First-principles data

At the hybrid DFT (HSE06) level, BaCu2SnS4 in P3121 shows a calculated min. direct gap of 1.65 eV and a calculated Eg (with SOC) of 1.63 eV. When it is measured, the band gap is 1.88 eV (UV-vis diffuse reflectance) and the band gap is 1.96 eV (powder). At the hybrid DFT (HSE06) level, TlPt2S3 in P-3m1 shows a calculated min. direct gap of 1.59 eV. According to hybrid DFT (HSE06), antifluorite Rb2O has a calculated min. direct gap of 3.50 eV and a calculated Eg (with SOC) of 2.77 eV. At the r²SCANh level, Sr3Al2As4 in C2/c shows a calculated min. direct gap of 1.97 eV, a calculated Eg (with SOC) of 1.94 eV, a density of 4.23 g cm⁻³ and an energy above the convex hull of competing phases of -39 meV/atom. In experiments on it, the density is 4.259 g/cm³ (monoclinic, 200 K, from X-ray cell). At the hybrid DFT (HSE06) level, Na2Pt(OH)6 in R-3 shows a calculated min. direct gap of 4.42 eV and a calculated Eg (with SOC) of 4.27 eV. At the HSE06+D3 level, BiBr2Cl in C2/m shows a calculated min. direct gap of 3.70 eV, a density of 5.07 g cm⁻³ and an energy above the convex hull of competing phases of 16 meV/atom. At the hybrid DFT (HSE06) level, Y3ScS6 in P21/m shows a calculated min. direct gap of 1.81 eV. At the hybrid DFT (HSE06) level, Ga4Sb2S9 in P-3c1 shows a calculated min. direct gap of 1.10 eV, a density of 4.38 g cm⁻³ and an energy above the convex hull of competing phases of 233 meV/atom. According to hybrid DFT (HSE06), Hg2CdZnS4 in I-4 has a calculated min. direct gap of 1.45 eV.